First-principles data

zirconium tin oxide (Zr₆Sn₂O) in Fm3̄m, No. 225 | r2SCAN+rVV10 | ΔEf -0.95 eV/atom
SSe₂TeZn₄ in Pmm2, No. 25 | r2SCAN | me* 0.14 mₑ
aluminum gallium nitride (AlGaN₂) in R3m, No. 160, +0.8% equibiaxial strain in (0001) | PBEsol | static dielectric constant ε0 9.6
barium silver antimonide (Ba₂AgSb) in Fm3̄m, No. 225 | HSEsol | computed band gap Eg 0.46 eV
barium strontium sulfide (BaSr₂S₃) in Immm, No. 71 | LDA (remark: doubtful: it includes the strain energy of another functional's geometry) | ΔEf -2.20 eV/atom
AsMoP₂Ta₂ in Amm2, No. 38 | PBEsol | density of states within about 0.2 eV of the Fermi energy 0.447 states/eV per atom | Voigt–Reuss–Hill shear modulus 127.1 GPa | Young's modulus (Voigt–Reuss–Hill average) 317.3 GPa | free-carrier plasma energy averaged over all directions 3.715 eV | orientation-averaged ρλ product 15.48 10⁻¹⁶ Ω m² | Hill-averaged Poisson ratio 0.248
SrRuTeO6 in P312, -2.4% uniaxial strain along [0001] | HSE06 | net magnetic moment μ 0.22 μB/atom
aluminum indium oxide (AlInO₃) in P6₃/mmc, No. 194 | MACE-MPA-0 (machine-learned potential) | volume per atom 12.3 Å³/atom
In2B2AsP3 in Pm | PBEsol | Debye temperature ΘD from the average sound velocity 398.4 K
Cr3Si-type AsV₃ | r2SCAN | lowest optical phonon frequency at Γ (imaginary shown as negative) 156.3 1/cm
manganese aluminum in Cmcm, No. 63 | PET-OMat-S (machine-learned potential) | volume per atom 13.7 Å³/atom
rubidium potassium phosphide (RbK₅P₂) in P3m1, No. 156, +0.75% equibiaxial strain in (0001) | r2SCAN | lowest optical phonon frequency at Γ (imaginary shown as negative) 49.91 1/cm
KTlGeCl5Br in Imm2 | rSCAN | me* 0.46 mₑ
In3Ga in Pm-3m, on the lattice of Mg3Ga | PBEsol | density of states within about 0.2 eV of the Fermi energy 0.444 states/eV per atom | mean magnitude of the group velocity on the Fermi surface 11.73 10⁵ m/s
yttrium indium aluminum sulfide (Y₂InAlS₆) in R3, No. 146 | r2SCAN (remark: without LO-TO splitting) | highest phonon wavenumber at q = 0 (without LO–TO splitting) 333 1/cm
IrRuCuAl intermetallic in F4̄3m, No. 216 | N12 | density of states within about 0.2 eV of the Fermi energy 1.182 states/eV per atom | mean magnitude of the group velocity on the Fermi surface 3.366 10⁵ m/s | Voigt–Reuss–Hill shear modulus 95.17 GPa | Young's modulus (Voigt–Reuss–Hill average) 250.5 GPa | single-crystal elastic constant C11 294.7 GPa | single-crystal elastic constant C12 193.2 GPa
niobium sulfide (Nb₂S₅) in C2/c, No. 15 | PET-OMat-S (machine-learned potential) (remark: without LO-TO splitting) | highest phonon wavenumber at q = 0 (without LO–TO splitting) 448 1/cm
GaSi2HS in P3m1 | rev-vdW-DF2 (remark: doubtful) | mh* (harmonic average over directions) 0.299 mₑ
AsGa₃InSb₃ in Pmm2, No. 25 | PBEsol | ΔEf -0.12 eV/atom
Rb2K2BeAsP in R3m | PBEsol (remark: without LO-TO splitting) | highest phonon wavenumber at q = 0 (without LO–TO splitting) 822 1/cm
Al₃Ga₅Se₇Te in P3m1, No. 156 | HSE06+D3(BJ) | me* 0.47 mₑ
selenium(IV) oxide in P4₁2₁2, No. 92 | SevenNet-l3i5+D3(BJ) (machine-learned potential) | ΔEf -0.69 eV/atom [measured: SeO2 (P42/mbc): formation enthalpy -225.4 kJ/mol (298 K)]
CdNi₂Ga intermetallic in P4/mmm, No. 123 | SevenNet-l3i5 (machine-learned potential) | bulk modulus K 133 GPa
barium lanthanum ruthenium oxide (Ba₂LaRuO₆) in P1̄, No. 2 | rev-vdW-DF2 (remark: not the ground state) | max. atomic spin moment ms 1.945 μ_B [measured: ordered moment 1.96 μB (powder, for Ru, neutron diffraction)]